TiIrGe [P-6m2, No. 187]
functional: DFT (PBEsol)
density of states within about 0.2 eV of the Fermi energy: 0.651 states/eV per atom
Fermi velocity averaged over the Fermi surface: 4.318 10⁵ m/s

LaFe2 [Fd-3m]
functional: DFT (r2SCAN)
density of states within about 0.2 eV of the Fermi energy: 0.981 states/eV per atom
spin polarization P close to the Fermi level: -57.71 %
largest atomic spin magnetic moment: 2.671 μ_B

ScRhAu<sub>2</sub> [P4/mmm, No. 123], -1.5% uniaxial strain along [110]
functional: DFT (PBEsol)
density of states within about 0.2 eV of the Fermi energy: 0.131 states/eV per atom
strain energy E<sub>s</sub>: 1.609 meV/atom
uniaxial stress (tension positive): -2.674 GPa

ScPtCd [I4mm, No. 107], on the lattice of ScPtAu
functional: SCAN
density of states within about 0.2 eV of the Fermi energy: 0.275 states/eV per atom
Fermi velocity averaged over the Fermi surface: 6.208 10⁵ m/s

A15 V3Ir [Pm-3n], +3% uniaxial strain along [001]
functional: LDA (VWN)
density of states within about 0.2 eV of the Fermi energy: 0.715 states/eV per atom

La<sub>3</sub>Pb<sub>2</sub>Ga [P-3m1, No. 164]
functional: mBEEF
density of states within about 0.2 eV of the Fermi energy: 0.885 states/eV per atom

Rh4CuAl5 [P-6m2]
functional: hybrid DFT (HSE06)
density of states within about 0.2 eV of the Fermi energy: 0.437 states/eV per atom

Ba2Ag [R-3m]
functional: hybrid DFT (HSE06)
density of states within about 0.2 eV of the Fermi energy: 0.953 states/eV per atom
Fermi velocity averaged over the Fermi surface: 3.889 10⁵ m/s

Sr2IrNi2 [Immm]
functional: AM05
density of states within about 0.2 eV of the Fermi energy: 0.676 states/eV per atom

BaCdPb [P6<sub>3</sub>/mmc, No. 194]
functional: WC
remark: doubtful: it relaxed to a cell whose proportions differ from the given one's by over 8%
density of states within about 0.2 eV of the Fermi energy: 0.220 states/eV per atom

CaCu<sub>2</sub>Sn<sub>2</sub> [C2/m, No. 12], -1.5% uniaxial strain along [001]
functional: DFT (PBEsol)
density of states within about 0.2 eV of the Fermi energy: 0.375 states/eV per atom
strain energy E<sub>s</sub>: 1.484 meV/atom
uniaxial stress (tension positive): -1.438 GPa

TiAg2 [P6/mmm]
functional: optB88-vdW
density of states within about 0.2 eV of the Fermi energy: 0.916 states/eV per atom
Fermi velocity averaged over the Fermi surface: 3.621 10⁵ m/s

Pd3In [P63/mmc]
functional: DFT (LDA)
density of states within about 0.2 eV of the Fermi energy: 0.853 states/eV per atom

V [P6/mmm]
functional: DFT (PBEsol)
density of states within about 0.2 eV of the Fermi energy: 1.170 states/eV per atom
Fermi velocity averaged over the Fermi surface: 3.587 10⁵ m/s
direction-averaged ω<sub>p</sub>: 6.261 eV
free-carrier plasma energy in the ab plane: 5.167 eV
unscreened plasma frequency along c: 8.013 eV
orientationally averaged ρλ figure of merit: 5.572 10⁻¹⁶ Ω m²
measured: V (Im-3m): plasma energy = 5.2 eV, plasma energy = 4.9 eV (295 K, Drude fit)

YCoC2 [Amm2]
functional: revTPSS
density of states within about 0.2 eV of the Fermi energy: 0.396 states/eV per atom
Fermi velocity averaged over the Fermi surface: 2.346 10⁵ m/s

NbGa [Cmcm, No. 63]
functional: hybrid DFT (HSE06)
density of states within about 0.2 eV of the Fermi energy: 0.193 states/eV per atom
Fermi velocity averaged over the Fermi surface: 4.915 10⁵ m/s
arithmetic mean of the Voigt and Reuss shear moduli: 74.50 GPa
polycrystalline Young's modulus (Hill): 195.1 GPa
Hill-averaged Poisson ratio: 0.309
longitudinal sound velocity v<sub>l</sub> (polycrystalline): 5.722 km/s

TiTaAgAl<sub>5</sub> [P4/mmm, No. 123]
functional: DFT (LDA)
density of states within about 0.2 eV of the Fermi energy: 0.736 states/eV per atom

NiAs-type AuSn, +1% uniaxial strain along [11-20]
functional: DFT (r2SCAN)
density of states within about 0.2 eV of the Fermi energy: 0.313 states/eV per atom
Fermi velocity averaged over the Fermi surface: 11.80 10⁵ m/s
direction-averaged ω<sub>p</sub>: 7.458 eV
orientationally averaged ρλ figure of merit: 11.02 10⁻¹⁶ Ω m²

CuAl2-type Fe<sub>2</sub>B
functional: WC
density of states within about 0.2 eV of the Fermi energy: 0.795 states/eV per atom
spin polarization P close to the Fermi level: -19.47 %
largest atomic spin magnetic moment: 1.877 μ_B
measured: ordered moment = 1.9 μB (tetragonal CuAl2-type, for Fe)

TiNiGe [P4/nmm, No. 129]
functional: DFT (r2SCAN)
density of states within about 0.2 eV of the Fermi energy: 0.458 states/eV per atom
direction-averaged ω<sub>p</sub>: 2.042 eV
free-carrier plasma energy in the ab plane: 2.090 eV
unscreened plasma frequency along c: 1.941 eV
orientationally averaged ρλ figure of merit: 30.65 10⁻¹⁶ Ω m²
ρλ perpendicular to the c-axis: 32.95 10⁻¹⁶ Ω m²

Hf2Mn3Ga [R-3m]
functional: DFT (r2SCAN)
density of states within about 0.2 eV of the Fermi energy: 0.782 states/eV per atom

Ru<sub>2</sub>TiCN<sub>2</sub> [I4/mmm, No. 139], on the lattice of Hf2TiCN2
functional: DFT (PBEsol)
density of states within about 0.2 eV of the Fermi energy: 1.077 states/eV per atom
spin polarization P close to the Fermi level: -20.40 %
largest atomic spin magnetic moment: 0.691 μ_B

NbPt2 [I4/mmm]
functional: r²SCAN+SOC
density of states within about 0.2 eV of the Fermi energy: 0.452 states/eV per atom
Fermi velocity averaged over the Fermi surface: 4.764 10⁵ m/s

LaTi2Si2C [P4/mmm]
functional: DFT (LDA)
density of states within about 0.2 eV of the Fermi energy: 0.436 states/eV per atom

Ti<sub>4</sub>Cr [I4/m, No. 87], +3% biaxial strain in the (001) plane
functional: DFT (PBEsol)
density of states within about 0.2 eV of the Fermi energy: 1.499 states/eV per atom
strain energy E<sub>s</sub>: 17.40 meV/atom
average of the two in-plane principal stresses (tension taken as positive): 5.632 GPa

Cu<sub>3</sub>Si [I4/mmm, No. 139]
functional: r²SCAN+SOC
density of states within about 0.2 eV of the Fermi energy: 0.215 states/eV per atom
Fermi velocity averaged over the Fermi surface: 9.453 10⁵ m/s

VNbWC<sub>3</sub> [I4mm, No. 107], +0.5% uniaxial strain along [100]
functional: DFT (PBEsol)
density of states within about 0.2 eV of the Fermi energy: 0.481 states/eV per atom
strain energy E<sub>s</sub>: 0.345 meV/atom
uniaxial stress (tension positive): 2.273 GPa

TaMoAu2 [Cmmm], on the lattice of TaMoIr2
functional: DFT (PBEsol)
density of states within about 0.2 eV of the Fermi energy: 0.917 states/eV per atom
Fermi velocity averaged over the Fermi surface: 3.738 10⁵ m/s

CrNiO<sub>3</sub> [R-3, No. 148]
functional: DFT (r2SCAN)
density of states within about 0.2 eV of the Fermi energy: 0.361 states/eV per atom
largest atomic spin magnetic moment: 1.789 μ_B

PtAg [P-3m1, No. 164], on the lattice of AuAg
functional: PBEsol+SOC
density of states within about 0.2 eV of the Fermi energy: 0.787 states/eV per atom
Fermi velocity averaged over the Fermi surface: 4.086 10⁵ m/s

PbGeP2 [I-42d], on the lattice of CdGeP2
functional: WC
density of states within about 0.2 eV of the Fermi energy: 0.344 states/eV per atom

TiTa7 [P4/mmm]
functional: r²SCAN+rVV10
density of states within about 0.2 eV of the Fermi energy: 1.429 states/eV per atom